DFT-PBEsol gives Br6 Os1 Tl1 (R-3m) (uniaxially strained by +1.5% along [11-20]) a volume of 30 Å^3/atom.
r2SCAN+D3(BJ) gives S10 Sn1 Ti4 (C2/m) a volume of 20 Å^3/atom.
optB88-vdW predicts that CuGe4Se3Te2 (I4mm) (at 4 GPa) has a volume of 23 Å^3/atom.
vdW-DF2 predicts that Co1 Rh1 Si1 Sn1 Sr1 (Imm2) has a volume of 22 Å^3/atom.
HSE12s predicts that Pd6 Ta1 Zn1 (P4/mmm) (under 9 GPa) has a volume of 14 Å^3/atom.
Experiment gives B2 Ru1 (Pmmn) a volume of 8.97 Å³/atom (diffraction). DFT-PBEsol predicts that B2 Ru1 (Pmmn) has a volume of 9 Å^3/atom.
DFT (r2SCAN) predicts that Al6 As1 P5 (Cm) (uniaxially strained by -1% along [001]) has a volume of 21 Å^3/atom.
MACE-MPA-0 (machine-learned potential) gives Ni1 Zn4 Zr5 (P4/mmm) (+0.8% isotropic strain within the (001) plane) a volume of 18 Å^3/atom.
r2SCAN+D3(BJ) predicts that Pt4 S10 Sn1 (C2/m) (under 1.5 GPa) has a volume of 19 Å^3/atom.
Experiment gives C8H6O4 (P-1) at ambient pressure a volume of 9.85 Å³/atom (298 K, diffraction). rVV10 gives C8H6O4 (P-1) (at 2 GPa) a volume of 8 Å^3/atom.
SevenNet-l3i5 (machine-learned potential) predicts that RuPtGe2Si2 (R-3m) has a volume of 16 Å^3/atom.
MACE-MPA-0 (machine-learned potential) gives Ge1 O4 Si1 (Cm) (Cm chemical order, 50% hetero-pairs) a volume of 19 Å^3/atom.
SOGGA gives Nb6AlSnC2 (Fm-3m) a volume of 16 Å^3/atom.
DFT (r2SCAN) predicts that Au2 In1 Sc3 (P4/mmm) has a volume of 20 Å^3/atom.
Experiment gives unstrained Mg3P2 (Pn-3m) a volume of 20.75 Å³/atom (diffraction). DFT (r2SCAN) gives Mg3P2 (C2/m) (-1.6% biaxial strain in the (001) plane) a volume of 19 Å^3/atom.
r2SCAN+rVV10 gives S10 V4 Zr1 (P-3m1) a volume of 19 Å^3/atom.
DFT (r2SCAN) predicts that Bi1 Ga1 Ni2 O6 (R3) has a volume of 11 Å^3/atom.
DFT (r2SCAN) gives Cu2 Ni3 Sn2 (C2/m) (+0.75% isotropic strain within the (001) plane) a volume of 16 Å^3/atom.
SevenNet-l3i5 (machine-learned potential) predicts that CdHg3S4 (R3m) has a volume of 27 Å^3/atom.
DFT (r2SCAN) gives Ga1 Mn4 V3 (Pmmm) (remark: doubtful) a volume of 14 Å^3/atom.
DFT (r2SCAN) predicts that Rb2HgF6 (Fm-3m) has a volume of 18 Å^3/atom.
DFT (LDA) predicts that Bi1 Ge2 O3 (C2/m) has a volume of 16 Å^3/atom.
Experiment gives unstrained LaNiO3 (R-3c) a volume of 11.25 Å³/atom (diffraction). r2SCAN+SOC gives rhombohedral LaNiO3 (+3% isotropic strain within the (0001) plane) a volume of 12 Å^3/atom.
Experimentally, Cl1 O1 Sb1 (P21/c) has a volume of 22.66 Å³/atom (diffraction). DFT-PBEsol predicts that Cl1 O1 Sb1 (P4/nmm) has a volume of 18 Å^3/atom.